DFT results

coesite (SiO2) [C2/c] was studied in optB88-vdW, where its calculated band gap equals 5.75 eV. Experimentally, SiO2 (phase not stated) has a band gap of 8.8 eV (approximate value).
orthorhombic La₃NbO₇ [Cmcm] was studied in DFT-r2SCAN, where its calculated band gap equals 3.32 eV. Experiment gives La3NbO7 (phase not stated) a band gap of 3.9 eV (powder).
GaAl2N3 [P-3m1] (+1.2% biaxial strain in the (10-10) plane) was studied in GW (G0W0@PBEsol), where its calculated band gap equals 3.99 eV. Experimentally, GaAl2N3 (alloy, P63mc) has a band gap of 4.87 eV (film, optical transmittance and reflectance).
Within WC, tetragonal ScLuAl₂O₆ [I4̄2m] is found to have a calculated band gap of 3.02 eV.